Calculated properties

body-centered cubic Mo(111) surface, d$_{slab}$ = 4.6 Å / LDA (remark: doubtful: it includes the strain energy of another functional's geometry) / E$_{surf}$ 3.50 J/m^2; vs lab value: Mo (Im-3m): mean surface energy 3 J/m²
ordered Sn$_{0.75}$Si$_{0.25}$(11-20) surface (P3m1), H-terminated 6.6 Å slab / PBE / surface energy referenced to the bulk and molecular H$_2$ 0.337 J/m^2